With r²SCAN, we obtain for CaPtSc2O5 in Cmcm a net moment of 0.00 μB/atom.

With r²SCAN+U+rVV10, we obtain for TiNaCl₃ in Fddd, orthorhombic a net moment of 0.00 μB/atom.

With r²SCAN, we obtain for AlHfMn₂ in Fm-3m, cubic a net moment of 1.35 μB/atom.

With r²SCAN, we obtain for MnRb₂S₆ in R-3, rhombohedral a net moment of 0.00 μB/atom.

When MnSb2O6 (P-31m) is measured, the saturation moment per atom is 0.5444 μB (powder, in a saturating field, 2.4 K, pulsed-field magnetisation up to 25 T). With r²SCAN+U, we obtain for PbSb2O6-type MnSb₂O₆ a net moment of 0.00 μB/atom.

With r²SCAN, we obtain for Mn3Ni2PtAs3 in I-4m2 a net moment of 1.35 μB/atom.

With r²SCAN, we obtain for Fe₃Lu₄O₁₂ in C2/m, monoclinic a net moment of 0.00 μB/atom.

With r²SCAN, we obtain for Rh₂GdSi in Cmcm, orthorhombic a net moment of 0.00 μB/atom.

With r²SCAN, we obtain for PtK₂Cl₄ in P4/mmm, tetragonal a net moment of 0.00 μB/atom.

Calculations on BeRhB in F-43m, cubic with r²SCAN yield a net moment of 0.00 μB/atom.

With r²SCAN+rVV10, we obtain for AuLuSrTe₃ in Cmcm, orthorhombic a net moment of 0.00 μB/atom.

With GGA-PBE, we obtain for TiV2Al in P42/mmc a net moment of 0.00 μB/atom.